DFT results

- ZrSi3O8 (space group Cmmm), neutral O vacancy (next to 3 Si), 24-atom cell: evGW0@r2SCAN (remark: doubtful) calculated largest gap near EF 3.161 eV
- monoclinic strontium tungsten oxide (space group C2/c): B1WC calculated largest gap near EF 5.935 eV, calculated HOMO-LUMO energy gap ΔEHL 5.935 eV
- orthorhombic MoSSe (space group Pmma), neutral S vacancy, simulation box of 24 atoms: r2SCAN+D3(BJ) calculated largest gap near EF 0.248 eV, calculated HOMO-LUMO energy gap ΔEHL 0.248 eV; vs measured: MoSSe (P3m1): band gap = 1.96 eV (film, 1 layer, 13 K, scanning tunnelling spectroscopy)
- anticotunnite dilithium oxide, O-site Se, sublattice concentration 1/16: DFT-HSE06 calculated largest gap near EF 6.502 eV, calculated HOMO-LUMO energy gap ΔEHL 6.502 eV; vs measured: undoped Li2O (Fm-3m): band gap = 8.0 eV
- SrCO3 (space group Imm2), B substituting for C, 1 in 8: DD-PBE0 (remark: doubtful) calculated largest gap near EF 4.201 eV
- monoclinic InGa4Al3N8 (space group Pm): DFT-HSE06 calculated largest gap near EF 3.200 eV, calculated HOMO-LUMO energy gap ΔEHL 3.200 eV
- orthorhombic KTlSe3 (space group Cmc21), Tl-site Zn, sublattice concentration 1/8: DFT-HSE06 calculated largest gap near EF 0.590 eV, calculated HOMO-LUMO energy gap ΔEHL 0.000 eV
- rhombohedral SrHgO2 (space group R-3m), Hg-site In, sublattice concentration 1/7: DFT-HSE06 calculated largest gap near EF 1.866 eV, calculated HOMO-LUMO energy gap ΔEHL 0.976 eV, total magnetic moment per cell 1 μ_B, largest local spin magnetic moment μ_spin 0.207 μ_B
- La2HfO5 (space group Cmcm), Y substituting for La, 1 in 8: DFT-HSE06 calculated largest gap near EF 5.138 eV, calculated HOMO-LUMO energy gap ΔEHL 5.138 eV
- SnPt2O6, sheet: sX-LDA calculated largest gap near EF 3.414 eV, calculated HOMO-LUMO energy gap ΔEHL 3.414 eV
- SrVP2O8 (space group C2/m): r2SCAN0 (remark: doubtful) calculated largest gap near EF 4.023 eV
- orthorhombic BaCaCdSb2 (space group Cmc21): DD-RSH-CAM calculated largest gap near EF 0.758 eV, calculated HOMO-LUMO energy gap ΔEHL 0.758 eV